Simulation summary

| Formula | Symmetry | Method | Result | experimental value |
|---|---|---|---|---|
| cesium zinc uranium telluride CsZnUTe3 | Cmcm | r²SCAN+rVV10 | principal EFG component V_zz at the Cs site 2.42 ×10²¹ V/m²; asymmetry parameter of the electric field gradient at Cs 0.65; size of the Cs NMR quadrupolar coupling C_Q 0.201 MHz; highest ν_NQR(Cs) 0.041 MHz; principal EFG component V_zz at the Zn site -3.20 ×10²¹ V/m²; asymmetry parameter of the electric field gradient at Zn 0.36 | - |
| Ra2TeSe2 | I4/mmm | r²SCAN+rVV10 shifted to the HSE06 gap | zero-frequency electronic refractive index 2.59; ε_∞ 6.72; n at 589 nm 2.91; long-wavelength Δn 0.849; 589 nm birefringence 1.313; direct-transition absorption onset at α = 1 × 10⁴ cm⁻¹ 2.58 eV | - |
| scheelite-type NH4ReO4 | I41/a | r²SCAN+rVV10 | atomic volume 11 Å³ per atom | volume 11.16 Å³/atom (20 K, diffraction) |
| barium rhenium nitride BaReN3 | C2/c | r2SCAN | occupation n_5p per Ba atom 6.0; occupied Ba 5p band centre relative to the VBM -11.38 eV; occupation n_5d per Re atom 4.4; occupied Re 5d band centre relative to the VBM -4.14 eV; occupation n_2p per N atom 4.2; occupied N 2p band centre relative to the VBM -2.35 eV | - |
| strontium gold nitride Sr5Au2N2 | C2/m | r²SCAN+rVV10 | atomic volume 29 Å³ per atom | - |
| potassium strontium vanadium chloride KSrVCl6 | P-31c | r²SCAN+U+rVV10 | T_C 0.61 K; mean-field critical temperature 0.97 K; paramagnetic Curie–Weiss temperature 0.97 K; spin wave (SW) bandwidth W_SW 0.64 meV; stiffness constant D in the magnon dispersion E = Dq² 1.1 meV Å²; exchange stiffness constant A_ex 0.00 pJ/m | - |
| Ba2HfSe4 | I4/mmm | r²SCAN+rVV10 | ab-plane hole mass 1.4 m_e; effective mass of holes in the c direction 0.46 m_e | - |
| ordered Cd0.25Zn0.75Se | P-4m2 | r²SCAN+rVV10 shifted to the HSE06 gap | zero-frequency electronic refractive index 2.48; ε_∞ 6.15; n at 589 nm 2.74; long-wavelength Δn 0.012; 589 nm birefringence 0.038; direct-transition absorption onset at α = 1 × 10⁴ cm⁻¹ 2.15 eV | - |
| potassium lithium strontium bromide KLiSrBr4 | P21/m | r²SCAN+rVV10 | electron effective mass at 5° from the c axis 0.35 m_e; electron mass parallel to the b-axis 0.36 m_e; electron mass in a direction 5° away from the perpendicular to the b–c plane 0.43 m_e | - |
| rubidium chromium neptunium selenide Rb3Cr2NpSe6 | C2/m | r²SCAN+rVV10 shifted to the HSE06 gap | zero-frequency electronic refractive index 2.68; ε_∞ 7.20; n at 589 nm 2.07; long-wavelength Δn 0.449; 589 nm birefringence 0.568; direct-transition absorption onset at α = 1 × 10⁴ cm⁻¹ 1.41 eV | - |
| TiTaNb6 intermetallic | Amm2 | r2SCAN | NN Nb–Nb separation 2.81 angstrom; NN Ta–Nb separation 2.84 angstrom; NN Ti–Nb separation 2.84 angstrom | - |
| Ru4ZnP2 | Pnma | r2SCAN | occupation n_4d per Ru atom 7.4; occupied Ru 4d band centre relative to E_F -3.17 eV; occupation n_3d per Zn atom 10; occupied Zn 3d band centre relative to E_F -7.70 eV; occupation n_3p per P atom 3.3; occupied P 3p band centre relative to E_F -6.03 eV | - |